Computed values

BaAg₂SiS₄ (I-42m, no. 121) by hybrid DFT (HSE06) -> computed direct band gap 2.62 eV, calculated density 4.54 g/cm³, energy relative to the most stable decomposition products -42 meV per atom [measured: smallest direct gap = 2.7 eV (powder, diffuse reflectance)]